Calculations on Bi2ZnMnO6 (P4mm) with r2SCAN+U shifted to the HSE06 gap yield a theoretical absorption onset energy minus bandgap of 0.56 eV, a photon energy at which the direct absorption coefficient reaches 10 μm⁻¹ of 3.07 eV, an α_direct at λ = 589 nm of 0.069 per μm and an ideal solar cell efficiency for a 0.5 μm thick absorber with direct absorption only of 12.5 %.
With r2SCAN+rVV10 shifted to the HSE06 gap, we obtain for MoSe2 (molybdenum diselenide) (P-6m2) a refractive index n (λ → ∞) of 3.40, an ε∞ of 11.5, a refractive index n (λ = 589 nm) of 4.08, a long-wavelength birefringence of 0.824, a birefringence value (Δn) at λ = 589 nm of 1.460 and a photon energy at which the direct absorption coefficient reaches 1 μm⁻¹ of 1.90 eV. In experiments on MoSe2 (2H, P63/mmc), the refractive index is 3.26 (at 400 nm, Kramers-Kronig reflectivity) and the electronic permittivity is 17.1 (in the basal plane, infrared reflectivity). In experiments on MoSe2 (layered, uniaxial, P63/mmc), the size of the birefringence is 1.44 (at 1550 nm, optically negative, spectroscopic ellipsometry).
Calculations on EuGe(BO3)2 (R-3) with r²SCAN yield a DOS effective mass md* of the conduction band of 0.83 m₀, an effective DOS Nc (T = 300 K) of 1.9e+19 per cm³, a CB1–CB2 separation within the CBM spin channel of 0.99 eV and an energy offset ΔE to the next same-spin valence band of 0.00 eV.
Calculations on LaRh2P (Cmcm) with r²SCAN yield a shortest Rh–P bond length of 2.31 angstrom and a shortest La–Rh bond length of 2.96 angstrom.
Calculations on SrCuAu4Zn2 (R-3m) with r²SCAN yield an interband contribution to ε2 at 0.5 eV of 36, an interband contribution to ε2 at 0.75 eV of 48, an interband contribution to ε2 at 1 eV of 39, an interband contribution to ε2 at 1.25 eV of 32, an interband contribution to ε2 at 1.5 eV of 28 and an interband contribution to ε2 at 2 eV of 16.
Calculations on Ca2MgIr2 (Immm) with r²SCAN yield an atomization energy per atom with SOC of 4.15 eV/atom.
Calculations on LiSn2SeS3 (R-3m) with r²SCAN yield a zz component of the S electric-field-gradient tensor in its principal axis system of -5.76 ×10²¹ V/m², a (Vxx − Vyy)/Vzz at the S site of 0.74, a magnitude of the S quadrupole coupling constant of 9.66 MHz and a highest ν_NQR(S) of 5.25 MHz.
With r²SCAN, we obtain for Zr4N3S (P63/mmc) a DOS at EF of 0.31 per eV per atom.
Calculations on Na2C2O4 (disodium oxalate) (P21/c) with r²SCAN yield a G of 20.2 GPa, an E of 52.3 GPa, a Poisson's ratio σ of 0.30, a theoretical density of 2.39 g cm⁻³, a bulk modulus of elasticity of 39.1 GPa and a universal anisotropic index of 1.1.
Calculations on BiCuGe2S6 (C2/c) with r²SCAN yield a band gap pressure coefficient of -41.4 meV/GPa, a theoretical change in band gap per unit volumetric strain of 1.62 eV and a bulk modulus of elasticity of 39.2 GPa.
Calculations on C2H7NO2S (P21/c) with r2SCAN+rVV10 yield a theoretical direct gap Eg^dir of 6.24 eV.
Calculations on Cs2RbCdH5 (I4/mcm) with HSE yield a theoretical direct gap Eg^dir of 3.49 eV and a theoretical band gap with SOC of 3.49 eV.
Calculations on RaCuSi2O6 (I4/mmm) with r2SCAN+U yield a magnetic moment of 0.00 μ_B/atom.
Calculations on Mg8NiSn2 (Immm) with r²SCAN yield a bare plasma frequency ωpl of 4.13 eV, an RMS Fermi velocity of 6.71 ×10⁵ m/s, a ρλ of 20.6 ×10⁻¹⁶ Ω m², a minimum plasma frequency of 3.59 eV, a largest intraband plasma frequency of 4.83 eV and a resistivity–mean free path product along the best axis of 16.2 ×10⁻¹⁶ Ω m².
With r2SCAN+rVV10, we obtain for CuSiF6·4H2O (P21/c) a Pugh's ratio B/G of 2.28, a speed of sound (longitudinal) of 3.90 km s⁻¹, a speed of sound (transverse waves) of 2.05 km s⁻¹, a Debye sound velocity vD of 2.29 km s⁻¹, a Debye temperature of 334 K and a minimum lattice thermal conductivity κ_min of 1.1 W/m-K.
With r²SCAN, we obtain for Zr2Ti3Ge4 (P21/c) a zz component of the Zr electric-field-gradient tensor in its principal axis system of 2.31 ×10²¹ V/m², a (Vxx − Vyy)/Vzz at the Zr site of 0.55, a magnitude of the Zr quadrupole coupling constant of 9.82 MHz and a highest ν_NQR(Zr) of 2.80 MHz.
Calculations on MgFePt2 (P4/mmm) with r²SCAN yield a n(Fe 3d) per atom summed over filled states of 6.4, a normalized first moment of the occupied Fe 3d projected density of states about EF of -4.08 eV, a n(Pt 5d) per atom summed over filled states of 9.2 and a normalized first moment of the occupied Pt 5d projected density of states about EF of -3.81 eV.
With r2SCAN+rVV10, we obtain for AgIn2Se4 (P-42m) a zz component of the Ag electric-field-gradient tensor in its principal axis system of -1.07 ×10²¹ V/m², a (Vxx − Vyy)/Vzz at the Ag site of 0.00, a zz component of the In electric-field-gradient tensor in its principal axis system of 4.16 ×10²¹ V/m², a (Vxx − Vyy)/Vzz at the In site of 0.41, a magnitude of the In quadrupole coupling constant of 77.6 MHz and a highest ν_NQR(In) of 12.8 MHz.
Calculations on Li2SiSeS2 (Cmc21) with HSE yield a theoretical direct gap Eg^dir of 4.03 eV and a theoretical band gap with SOC of 3.94 eV.
With r²SCAN, we obtain for FeCuP6 (C2/m) a V/N of 15.1 Å3/atom.
With r2SCAN+SOC, we obtain for FrRbNaSb (P-3m1) a r2SCAN band gap with spin-orbit coupling of 0.51 eV.
With r²SCAN, we obtain for FeRuP2 (P21/m) a magnetic moment of 0.00 μ_B/atom.
Calculations on CsRb(BH4)2 (R-3m) with r²SCAN yield a me* (∥ ab) of 0.61 m₀ and an effective electron mass in the c direction of 0.64 m₀.
Calculations on Ag7Te2S2 (C2/m) with r²SCAN yield a density of states at the Fermi energy including spin-orbit interaction of 0.40 per eV per atom.